Calculated properties

DFT (r2SCAN) run on Sr₃Ge₂O₇ (space group No. 139), uniaxial strain ε = +3% along [110] finished: cell parameter a = 3.884 Å, unit cell dimension c = 19.79 Å, density ρ = 5.788 g cm⁻³, average distance from each atom to its closest neighbor = 2.071 Å, shortest O–X distance (X in the first shell) = 1.874 Å, longest O bond length in the first coordination shell = 1.942 Å
hybrid DFT (HSE06) run on Sc₃Ga₂N₅ (space group No. 119) finished: cell parameter a = 3.334 Å, unit cell dimension c = 23.72 Å, density ρ = 4.338 g cm⁻³, average distance from each atom to its closest neighbor = 2.036 Å
r2SCAN+D3(BJ) run on α-Bi2SeO5 (space group Aem2) finished: cell parameter a = 11.36 Å, lattice parameter b = 16.27 Å, unit cell dimension c = 5.480 Å, density ρ = 7.567 g cm⁻³, average distance from each atom to its closest neighbor = 1.928 Å, shortest O–X distance (X in the first shell) = 1.696 Å [measured: a = 11.425, b = 16.244, c = 5.487 Å (293 K, diffraction, on the paper's own axes)]
hybrid DFT (HSE06) run on Rb₄CuAgP₂ (space group No. 12), C2/m-ordered, unlike-pair fraction 100% finished: cell parameter a = 7.740 Å, lattice parameter b = 10.40 Å, unit cell dimension c = 6.145 Å, density ρ = 3.863 g cm⁻³, average distance from each atom to its closest neighbor = 2.907 Å
DFT (r2SCAN) run on TaNb₃AsP₃ (space group No. 8) finished: cell parameter a = 11.99 Å, lattice parameter b = 3.354 Å, unit cell dimension c = 6.752 Å, density ρ = 7.998 g cm⁻³, average distance from each atom to its closest neighbor = 2.544 Å, lattice parameter β (conventional cell) = 106.3 deg
DFT (r2SCAN) run on ScPb₂VO₆ (space group No. 123) finished: cell parameter a = 4.007 Å, unit cell dimension c = 7.876 Å, density ρ = 7.960 g cm⁻³, average distance from each atom to its closest neighbor = 2.087 Å
r2SCAN+rVV10 run on LiSnAs (space group No. 166) finished: cell parameter a = 4.201 Å, unit cell dimension c = 25.84 Å, density ρ = 5.061 g cm⁻³, average distance from each atom to its closest neighbor = 2.673 Å
HSE06+D3 run on rhombohedral Bi2Se3 (space group R-3m) finished: cell parameter a = 4.133 Å, unit cell dimension c = 29.51 Å, density ρ = 7.471 g cm⁻³, average distance from each atom to its closest neighbor = 2.885 Å, shortest Se–X distance (X in the first shell) = 2.839 Å, longest Se bond length in the first coordination shell = 3.068 Å [measured: a = 4.14, c = 28.6 Å (Sb2Te3 type), density = 7.51 g/cm³ (298 K)]
DFT-PBEsol run on Fe₃Co₃Pt₂ (space group No. 69), (010) biaxial strain, ε = -2.25% finished: cell parameter a = 7.090 Å, lattice parameter b = 7.484 Å, unit cell dimension c = 7.127 Å, density ρ = 12.90 g cm⁻³, average distance from each atom to its closest neighbor = 2.513 Å, shortest Fe–X distance (X in the first shell) = 2.513 Å
DFT-PBEsol run on SnMg₂F₆ (space group No. 189), uniaxial strain ε = -0.5% along [0001] finished: cell parameter a = 5.108 Å, unit cell dimension c = 5.380 Å, density ρ = 3.843 g cm⁻³, average distance from each atom to its closest neighbor = 2.053 Å, shortest Sn–X distance (X in the first shell) = 2.439 Å, longest Sn bond length in the first coordination shell = 2.439 Å
hybrid DFT (HSE06) run on zinc diphosphide (space group No. 33) finished: cell parameter a = 9.293 Å, lattice parameter b = 5.129 Å, unit cell dimension c = 5.017 Å, density ρ = 3.537 g cm⁻³, average distance from each atom to its closest neighbor = 2.234 Å, shortest P–X distance (X in the first shell) = 2.166 Å [measured: ZnP2 (phase not stated): density = 3.51 g/cm³]
DFT (r2SCAN) run on Hf₄GaGeC₂ (space group No. 187) finished: cell parameter a = 3.290 Å, unit cell dimension c = 13.66 Å, density ρ = 11.41 g cm⁻³, average distance from each atom to its closest neighbor = 2.425 Å
hybrid DFT (HSE06) run on rock-salt CdS (space group Fm-3m), +2.4% biaxial strain in the (111) plane finished: cell parameter a = 5.510 Å, density ρ = 5.745 g cm⁻³, average distance from each atom to its closest neighbor = 2.755 Å, shortest S–X distance (X in the first shell) = 2.755 Å, longest S bond length in the first coordination shell = 2.755 Å, strain along the (111) plane normal = -2.077 % [measured: unstrained CdS (Fm-3m): a = 5.464 Å (powder); unstrained CdS (phase not stated): density = 4.82 g/cm³ (single crystal, hexagonal, class 6mm)]
DFT (r2SCAN) run on Hf₂PtNiSi₄ (space group No. 6), (001) biaxial strain, ε = -0.75% finished: cell parameter a = 5.167 Å, lattice parameter b = 3.893 Å, unit cell dimension c = 5.812 Å, density ρ = 10.27 g cm⁻³, average distance from each atom to its closest neighbor = 2.499 Å, shortest Hf–X distance (X in the first shell) = 2.665 Å
DFT (r2SCAN) run on CaTaNO2 (space group I4/mcm) finished: cell parameter a = 5.469 Å, unit cell dimension c = 8.162 Å, density ρ = 7.265 g cm⁻³, average distance from each atom to its closest neighbor = 2.108 Å
DFT (r2SCAN) run on Si₃GeSn₂ (space group No. 156), (0001) biaxial strain, ε = -3% finished: cell parameter a = 3.978 Å, unit cell dimension c = 20.88 Å, density ρ = 4.577 g cm⁻³, average distance from each atom to its closest neighbor = 2.443 Å, shortest Sn–X distance (X in the first shell) = 2.507 Å, longest Sn bond length in the first coordination shell = 2.814 Å